- ClIn2P (R-3m, No. 166): PBEsol heat of formation -0.33 eV per atom
- WMo3S8 (Pmm2): GFN1-xTB (tight binding) (remark: doubtful: it relaxed to a cell whose proportions differ from the given one's by over 8%) hole conductivity effective mass (directional harmonic mean) 0.942 m₀, Hill shear modulus 27.94 GPa, Young's modulus E in the Hill approximation 71.86 GPa, ν (Hill average) 0.286
- anosovite-type tantalum(V) nitride, (001)-plane biaxial strain: -3%: PBEsol computed lowest direct band-gap energy E_dir 1.415 eV
- CuHgO6Ta2 (R32, No. 155): SCAN N(E_F) 0.158 states/eV per atom
- Nb3RuCN2 (I4mm), at 6 GPa: PW91 density of electronic states g(E) within roughly 0.2 eV on either side of the Fermi level 0.556 states/eV per atom
- InGaAs2 (P3m1): r2SCAN+D3(BJ) Hill shear modulus 34.99 GPa, Young's modulus E in the Hill approximation 88.79 GPa, stiffness matrix element C11 113.3 GPa, stiffness matrix element C12 43.84 GPa, stiffness matrix element C13 31.42 GPa, stiffness matrix element C33 136.4 GPa
- ordered InP0.5As0.25Sb0.25 (P-4m2, No. 115): HSE06 computed bandgap 0.42 eV
- ordered Si0.625Ge0.375 (P-43m, No. 215), -2.25% [110] uniaxial strain: PBEsol lowest zone-center optical phonon frequency (negative if imaginary) 89.14 1/cm
- MgCdZnS3 (P3m1): PBEsol+D3 average electron effective mass 0.17 m₀
- Nb2O8Pb3 (C2, No. 5), in the unit cell of Pb3V2O8: PBEsol average nearest-neighbor distance 1.982 angstrom, average distance from the Nb site to its 4 nearest neighbors 1.860 angstrom
- Sc2BiFeO6 (Cm), +1% biaxial strain in the (001) plane: PBEsol lattice parameter along the a axis 8.493 angstrom, lattice parameter b 6.061 angstrom, lattice constant c 6.703 angstrom, mass density 4.338 g/cc, average nearest-neighbor distance 1.939 angstrom, smallest first-neighbour distance of scandium 1.951 angstrom
- ordered HfGe0.5Si0.5Te (P-4m2, No. 115), (001)-plane biaxial strain: +3%: optB88-vdW computed bandgap 0.00 eV
- L10 NiPt (P4/mmm), spins alternating (110) planes: LDA density of electronic states g(E) within roughly 0.4 eV on either side of the Fermi level 1.714 states/eV per atom, highest spin magnetic moment among all atomic sites 0.000 μ_B; vs observed: Ni0.5Pt0.5 (alloy, Fm-3m): ordered moment = 0.28 μB (for Ni, magnetic diffuse neutron scattering)
- BaTeF6 (Fdd2), -2% uniaxial strain along [010]: PET-OMat-S (machine-learned potential) average volume per atom 17.2 Å3/atom; vs observed: unstrained BaTeF6 (Fdd2): volume = 16.11 Å³/atom (diffraction)
- calcium cyanamide (R-3m, No. 166): MACE-MPA-0 (machine-learned potential) average volume per atom 15.1 Å3/atom; vs observed: volume = 14.54 Å³/atom (diffraction)
- Hf3ZrO8 (C2/m), -3% biaxial strain in the (001) plane: PBE average volume per atom 12.3 Å3/atom